First-principles data

* AgNi$_{7}$ [Fm$\bar{3}$m, no. 225]: DFT-r2SCAN spin polarisation near the Fermi level -78.70 %, largest spin moment on one atom 0.823 μB
* TiCu$_{2}$Fr$_{2}$Te$_{4}$ [C222, no. 21]: mBEEF volume 34.4 Å³/atom
* RhCaTlI$_{6}$ [P312, no. 149]: DFT-PBEsol volume 38.8 Å³/atom
* GeSi$_{5}$ [P3m1, no. 156]: HSE03 calculated band gap 0.94 eV
* 3R-niobium disulfide, shear strain of +1.5% between the [11$\bar{2}$0] and [0001] directions: r²SCAN+D3(BJ) density of states within about 0.2 eV of the Fermi level 0.924 states/eV per atom, mean Fermi velocity 2.187 10⁵ m/s, energy relative to the unstrained cell 0.146 meV/atom, shear stress 0.164 GPa
* GaNiFe$_{2}$ [F$\bar{4}$3m, no. 216]: r²SCAN-L net magnetic moment 1.25 μB/atom; vs experiment: saturation moment per atom 1.222 μB (inverse Heusler, Hg2CuTi type, SQUID magnetometry)
* Sc2LiCuO4 [R-3m], 2 + 2 superlattice: DFT-HSE06 volume 12.7 Å³/atom
* Al$_{2}$In$_{4}$PSb$_{5}$ [P3m1, no. 156]: DFT-r2SCAN formation energy -0.24 eV/atom
* LaBrI$_{2}$ [Cmcm, no. 63]: DFT (LDA) mean electron effective mass 2.72 m_e
* Au$_{2}$HPS$_{4}$ [P1, no. 1]: r²SCAN+D3(BJ) volume 21.2 Å³/atom
* Nb2W3Cr4 [P-3m1]: AM05 (remark: doubtful) density of states within about 0.2 eV of the Fermi level 0.445 states/eV per atom
* Ga$_{4}$PAs$_{2}$Sb [Pmm2, no. 25]: PET-OMAD-S (machine-learned potential) volume 23.3 Å³/atom
* K$_{4}$IClBr$_{2}$ [I$\bar{4}$, no. 82], (001) biaxial strain, ε = +1.5%: evGW0@r²SCAN calculated band gap 7.16 eV
* MgLaPd2Ga [I-4m2]: DFT-HSE06 calculated band gap 0.00 eV
* Al$_{8}$Pt$_{3}$Ni [Pm$\bar{3}$m, no. 221]: DFT-HSE06 density of states within about 0.4 eV of the Fermi level 0.347 states/eV per atom, shear modulus (Hill average) 45.44 GPa, Young's modulus (Hill average) 122.5 GPa, highest zone-centre vibration of the computed cell 334.3 cm⁻¹, energy of mixing from PtAl2 and NiAl2 in the Fm-3m structure 4.937 meV/atom, Poisson's ratio (Hill average) 0.348
* Zr2Sn [I4/mcm]: DFT (LDA) density of states within about 0.2 eV of the Fermi level 0.556 states/eV per atom, shear modulus (Hill average) 71.86 GPa, Young's modulus (Hill average) 179.1 GPa, elastic constant C11 185.6 GPa, elastic constant C12 73.34 GPa, elastic constant C13 80.79 GPa
* RbLiHfF6 [P312]: DFT-HSE06 calculated band gap 9.48 eV
* Al$_{2}$In$_{4}$NAs$_{5}$ [Pm, no. 6]: DFT-PBEsol formation energy -0.16 eV/atom
* CaB2SiO6 [R-3], +2% biaxial strain in the (11-20) plane, other dimensions held: DFT-PBEsol (remark: without LO-TO splitting) highest zone-center phonon frequency 1226 cm-1
* rock-salt PbTe [Fm-3m], +3.6% uniaxial strain along [111]: DFT-HSE06 (remark: without LO-TO splitting) highest zone-center phonon frequency 23 cm-1; vs experiment: unstrained PbTe (rocksalt, Fm-3m): highest zone-centre phonon 31.46 cm⁻¹ (296 K, inelastic neutron scattering)
* Bi$_{2}$Sr$_{3}$Se$_{6}$ [R$\bar{3}$m, no. 166], uniaxial strain ε = -1% along [1$\bar{1}$00]: HSE06+D3(BJ) calculated band gap 1.31 eV
* IrPbKH$_{6}$ [F$\bar{4}$3m, no. 216]: DFT-r2SCAN volume 12.7 Å³/atom
* cubic perovskite MoBaO$_{3}$ [Pm$\bar{3}$m, no. 221], uniaxial strain ε = +0.5% along [001]: DFT-HSE06 lowest optical phonon at the zone centre (negative if imaginary) 142.9 cm⁻¹
* Ag$_{2}$Mg$_{3}$Sr [P6/mmm, no. 191]: DFT-r2SCAN lattice constant a 6.047 Å, lattice constant c 4.578 Å, density 4.310 g/cm³, mean distance to the nearest neighbour 2.981 Å